DFT results

With DFT-HSE06, we obtain for sulfur substituting for oxygen (SO) (site 2 of 3) in Ag₆Mo₂O₇F₃Cl in P3m1, #156 (substituted fraction x = 1/14) a calculated largest energy gap near the Fermi level of 2.341 eV and a calculated HOMO-LUMO energy gap ΔE_HL of 2.341 eV.
With DFT-HSE06, we obtain for Ta substituting for Nb in NaBaHfNbO6 in F-43m (1 in 4) a calculated largest energy gap near the Fermi level of 3.876 eV and a calculated HOMO-LUMO energy gap ΔE_HL of 3.876 eV.
Calculations on sulfur substituting for oxygen (SO) (site 1 of 3) in brownmillerite Sr₂In₂O₅ (substituted fraction x = 1/20) with GW (G₀W₀@r2SCAN) yield a calculated largest energy gap near the Fermi level of 2.119 eV and a calculated HOMO-LUMO energy gap ΔE_HL of 2.119 eV.
Calculations on lead substituting for germanium (PbGe) in kesterite copper zinc germanium sulfide in I4̄, #82 (substituted fraction x = 1/4) with DFT-HSE06 yield a calculated largest energy gap near the Fermi level of 0.967 eV and a calculated HOMO-LUMO energy gap ΔE_HL of 0.967 eV. In experiments on undoped Cu2ZnGeS4 (I-4), the band gap is 2.11 eV (10 K, optical transmission).
With DFT-HSE06, we obtain for Cd2HgZnTe4 in Pm a calculated largest energy gap near the Fermi level of 1.142 eV and a calculated HOMO-LUMO energy gap ΔE_HL of 1.142 eV.
With DFT-PBEsol, we obtain for a neutral phosphorus-site vacancy (VP) in Na₃MgHP₂O₈ in P1̄, #2 (simulation box of 45 atoms) a calculated largest energy gap near the Fermi level of 1.824 eV and a calculated HOMO-LUMO energy gap ΔE_HL of 1.049 eV.
With r2SCAN+D3(BJ), we obtain for a neutral sulfur-site vacancy (VS) (site 2 of 3) in ordered Ga₀.₈₇₅Al₀.₁₂₅Se₀.₆₂₅S₀.₃₇₅ in P3m1, #156 (simulation box of 48 atoms) a calculated largest energy gap near the Fermi level of 0.627 eV and a calculated HOMO-LUMO energy gap ΔE_HL of 0.627 eV.
Calculations on thallium substituting for indium (TlIn) in In₂MnTeO₈ in Cmmm, #65 (12.5% Tl doping) with DFT-HSE06 yield a calculated largest energy gap near the Fermi level of 2.105 eV, a calculated HOMO-LUMO energy gap ΔE_HL of 2.105 eV, a total magnetic moment per cell of 12 Bohr magnetons and a maximum local spin moment of 2.784 Bohr magnetons.
With DFT-HSE06, we obtain for aluminum substituting for cadmium (AlCd) in MgCdZnS₃ in C2, #5 (substituted fraction x = 1/5) a calculated largest energy gap near the Fermi level of 3.113 eV and a calculated HOMO-LUMO energy gap ΔE_HL of 0.000 eV.
Calculations on In₂GaAl₃Sb₆ in Pmm2, #25 with MS0 yield a calculated largest energy gap near the Fermi level of 0.689 eV and a calculated HOMO-LUMO energy gap ΔE_HL of 0.689 eV.
With DFT-HSE06, we obtain for calcium substituting for zinc (CaZn) in chalcopyrite zinc silicon phosphide (substituted fraction x = 1/8) a calculated largest energy gap near the Fermi level of 1.967 eV and a calculated HOMO-LUMO energy gap ΔE_HL of 1.967 eV. When undoped ZnSiP2 (I-42d) is measured, the band gap is 2.14 eV (124 K, pseudodirect or indirect, weak, E perpendicular to c, possibly defect-related, absorption).
With r2SCAN0, we obtain for majindeite (Mg₂Mo₃O₈) (remark: doubtful: this method may have relaxed the cell to another structure than the given one) a calculated largest energy gap near the Fermi level of 2.883 eV and a calculated HOMO-LUMO energy gap ΔE_HL of 2.883 eV.